Simulation summary

[G₀W₀@r2SCAN] ZrMg2O4 in Pbam: one-shot GW band gap = 6.56 eV
[G₀W₀@r2SCAN] Ca3Al3N5 in P-1: one-shot GW band gap = 4.30 eV
[G₀W₀@r2SCAN] Rb2Te3O7 in P-1: one-shot GW band gap = 5.27 eV
[G₀W₀@r2SCAN] orthorhombic PbCl2: one-shot GW band gap = 5.65 eV [measured: band gap = 4.86 eV (probably a direct gap, at an unstated temperature, from optical spectra, on microcrystals embedded in NaCl)]